compound, symmetry, system, method, remark, result, lab value
MoRuNi, P21/m, "(010) surface, film thickness 4.2 Å", DFT (r2SCAN), -, electronic density of states near the Fermi level (within about 0.2 eV) 1.135 states/eV per atom, -
Hf2CoCuGe2, P3m1, "(11-20) surface, film thickness 8.1 Å", SCAN+rVV10, doubtful: it includes the strain energy of another functional's geometry, E_surf 2.38 J/m², -
IrGe4, Ccce, "(001) surface, film thickness 8.5 Å", hybrid DFT (HSE06), doubtful: it includes the strain energy of another functional's geometry, E_surf 1.24 J/m², -
Ba4PdAg3, Pmm2, -, TM, -, electronic density of states near the Fermi level (within about 0.4 eV) 0.718 states/eV per atom, -
Hf2PdNi3Al2, P-4m2, "neutral Pd on the Ni site (site 1 of 3), 32-atom supercell, elemental reference states", hybrid DFT (HSE06), doubtful: it includes the strain energy of another functional's geometry, E_f -0.40 eV, -
Cs2TaF2Br4, C2/m, "(110) surface, film thickness 18.3 Å", DFT (r2SCAN), -, E_surf 0.07 J/m², -
In3Ga3PSb5, Cm, "In-site Hg (next to 1 P and 3 Sb), 1 out of 9", optB88-vdW, -, theoretical maximum bandgap in the neighbourhood of the Fermi energy 0.224 eV; theoretical occupied-unoccupied gap 0.000 eV, -
CsTlTe, P3m1, -, PET-MAD-S 1.6 (machine-learned potential), -, incompressibility 14 GPa, -
Ba2TiS3Se, Immm, -, hybrid DFT (HSE06), -, theoretical Eg 0.37 eV, -
Ti3Co5, Cmmm, "Mo substituting for Ti (8-fold site), 1 in 12", DFT (PBEsol), -, substitution energy 1.30 eV, -
Hg2Zn2STe3, Cm, "(010) surface, film thickness 6.5 Å", r2SCAN+D4, -, conduction band minimum below the vacuum level 3.88 eV, -
HfZrIr4Zn2, I-4m2, -, MACE-MPA-0 (machine-learned potential), -, E_f -0.63 eV atom⁻¹, -
CoAlSi, P21/m, "Co-site Pd, 1 out of 12", DFT (r2SCAN), -, substitution energy 0.35 eV, -
Co5Ni4, I4/mmm, "neutral Co vacancy (next to 8 Co and 4 Ni), 27-atom cell", DFT (r2SCAN), -, electronic density of states near the Fermi level (within about 0.4 eV) 0.952 states/eV per atom; near-EF spin polarization -71.82 %; net spin magnetic moment per cell 34.55 μB; largest atomic spin magnetic moment 2.016 μB, -
C15 GdNi2, -, "neutral Ni vacancy, 24-atom simulation cell", DFT (PBEsol), -, mean outward relaxation of the nearest neighbours around the defect 0.037 Å; maximum host-atom displacement 0.057 Å, -
SrSeO3, Pnma, "Zr substituting for Se, 1 in 8", r2SCAN+rVV10, -, substitution energy -5.27 eV, -
Sr2Pd4P3Sb, P-4m2, "Sb-site Pb, 1 out of 4", r2SCAN+SOC, -, substitution energy 0.60 eV, -
Sr3Ga2P4, C2/c, -, DFT (LDA), -, theoretical Eg 0.97 eV, -
Al2PN, Cm, "P-site C (site 1 of 2), 1 out of 9", DFT (r2SCAN), -, theoretical maximum bandgap in the neighbourhood of the Fermi energy 2.585 eV; theoretical occupied-unoccupied gap 0.000 eV, -
SrMg2Pt, Cmcm, "(001) surface, film thickness 12.2 Å", DFT (r2SCAN), -, E_vac − EF 3.33 eV, -
Zn3Ta2O8, C2/c, "Zn-site Ge (site 1 of 2), 1 out of 6", hybrid DFT (HSE06), -, theoretical maximum bandgap in the neighbourhood of the Fermi energy 3.710 eV; theoretical occupied-unoccupied gap 3.710 eV, "undoped Zn3Ta2O8 (C2/c): band gap 4.5 eV (powder, UV-Vis diffuse reflectance)"
LaNi3Si2, P63/mmc, "(10-10) surface, 3.4 Å film", DFT (PBEsol), -, E_vac − EF 4.25 eV, -
UMoC2, Pnma, "(001) surface, film thickness 16.5 Å", HISS, -, E_vac − EF 5.23 eV, -
Li3RuO4, P2/c, "neutral O vacancy (next to 4 Li and 2 Ru), 32-atom simulation cell", DFT (PBEsol), -, net spin magnetic moment per cell 0.000 μB; largest atomic spin magnetic moment 1.395 μB, -
AlN (aluminum nitride), P42/mnm, "Al-site Sc, 1 out of 32", DFT (LDA), doubtful: it includes the strain energy of another functional's geometry, substitution energy -0.02 eV, -
Ga5AlP4As2, Pm, -, hybrid DFT (HSE06), -, theoretical maximum bandgap in the neighbourhood of the Fermi energy 2.035 eV; theoretical occupied-unoccupied gap 2.035 eV, -
NbSe2, P63/mmc, "Sc substituting for Nb (site 2 of 2), 1 in 12", rVV10, -, substitution energy -0.72 eV, -
ZnAlPS, R3m, "(11-20) surface, film thickness 5.7 Å", DFT (PBEsol), -, conduction band minimum below the vacuum level 4.58 eV, -
MgHgI2, R-3m, "(11-20) surface, film thickness 6.1 Å", sX-LDA, -, ionization energy 5.99 eV, -
cubic titanium trialuminide, -, "Al-site Zn, 1 out of 24", hybrid DFT (HSE06), -, substitution energy -0.14 eV, -
Sc2RuCo, Fm-3m, "(110) surface, film thickness 4.4 Å", AM05, -, net spin moment 0.21 Bohr magnetons per atom, -
Ba4Ta2O9, P63/m, "O-site Se (4-fold site), 1 out of 18", DFT (r2SCAN), -, substitution energy 2.46 eV, -